Simulation summary

Q: What does r2SCAN+rVV10 give for La2TeBr2 [R-3m, No. 166]?
A: The volume per atom is 34.2 Å3/atom.

Q: What does r2SCAN+U give for Rb2Mn2O3(SeO3)2 [R3m]?
A: The volume per atom is 14.7 Å3/atom.

Q: What does r2SCAN+rVV10 give for Nb2CS MAX phase?
A: The volume per atom is 13.7 Å3/atom.

Q: What does HSEsol give for Ca2AsCl [R-3m, No. 166]?
A: The volume per atom is 26.0 Å3/atom.

Q: What does r2SCANh give for TiVF8 [P4/mmm, No. 123]?
A: The volume per atom is 12.2 Å3/atom.

Task: estimate the r2SCAN meta-GGA result for Fe2GaIrO6 [R3].
Answer: volume per atom 10.2 Å3/atom

Task: estimate the r2SCAN meta-GGA result for YOsB2 [Pnma, No. 62].
Answer: volume per atom 12.4 Å3/atom

Q: What does DFT (PBE) give for CsCrF4 [P-62m, No. 189]?
A: The volume per atom is 18.2 Å3/atom.
In experiments on CsCrF4 (P-62m), the volume is 17.28 Å³/atom (293 K, diffraction).

Q: What does r2SCAN+rVV10 give for Ni2GeF8 [C2/m, No. 12]?
A: The volume per atom is 12.6 Å3/atom.

Task: estimate the r2SCAN meta-GGA result for CuPtF6 [I4/m, No. 87].
Answer: volume per atom 14.0 Å3/atom
In the lab, CuPtF6 (P-1) shows a volume of 12.28 Å³/atom (diffraction).

Q: What does DFT (PBE) give for Sc3Hf3FeGa2 [P-62m, No. 189]?
A: The volume per atom is 19.9 Å3/atom.

Q: What does r2SCAN+U give for Tl3NiF5 [P4/mmm, No. 123]?
A: The volume per atom is 17.6 Å3/atom.

Task: estimate the r2SCAN+U result for CoF4 [P1, No. 1].
Answer: volume per atom 15.4 Å3/atom

Q: What does DFT (PBE) give for NaBiS2 [C2/c] (no spin)?
A: The volume per atom is 24.6 Å3/atom.

Task: estimate the r2SCAN meta-GGA result for PbHgF8 [P4/mbm].
Answer: volume per atom 14.8 Å3/atom

Task: estimate the r2SCAN meta-GGA result for Cd2GaSi2As5 [C2, No. 5].
Answer: volume per atom 23.8 Å3/atom